Computed values

## PbAl2HfO6 in P4/mmm, at 2 GPa
HSE06@PBE results
theoretical minimum direct energy gap: 4.130 eV

## GaAlAs₂ in P3m1, no. 156, -0.8% equibiaxial strain in (0001)
GW (G0W0@PBE) results
theoretical minimum direct energy gap: 1.599 eV

## InGa₂Al₂N₅ in R3m, no. 160, +1.5% uniaxial strain parallel to [11̄00]
GGA-PBEsol results
theoretical minimum direct energy gap: 0.947 eV

## 1T-tin(IV) sulfide
HSE results
theoretical minimum direct energy gap: 2.465 eV
measured: smallest direct gap = 2.88 eV (optical measurement)

## 1T-tin(IV) selenide in P3̄m1, no. 164, +1.5% equibiaxial strain in (0001)
PBEsol0 results
theoretical minimum direct energy gap: 1.594 eV
measured: unstrained SnSe2 (CdI2 type (C6), P-3m1): smallest direct gap = 1.62 eV (direct transition, optical absorption)

## PbZnS₂ in P3m1, no. 156
revPBE results
theoretical minimum direct energy gap: 1.850 eV

## SnGeO₄ in Pmn2₁, no. 31, +1.12% shear, axes [001] and [100]
HSE06@PBE results
theoretical minimum direct energy gap: 2.366 eV

## Mg2CdZnO4 in P3m1, +4.5% shear strain between [1-100] and [0001]
GW (G0W0@PBE) results
theoretical minimum direct energy gap: 2.056 eV

## lanthanum indate (LaInO₃) in R3̄c, no. 167, +1% uniaxial strain parallel to [0001]
LDA results
theoretical minimum direct energy gap: 2.920 eV

## tetragonal potassium hexachlorostannate(IV) in P4/mnc, no. 128
HSE results
theoretical minimum direct energy gap: 3.995 eV

## Al₆As₂PSb₃ in Cm, no. 8, +1.5% shear, axes [100] and [010]
HSE06@PBE results
theoretical minimum direct energy gap: 1.024 eV

## Pb₂TiSnO₆ in Pmm2, no. 25, under an applied pressure of 4 GPa
HSEsol results
theoretical minimum direct energy gap: 3.550 eV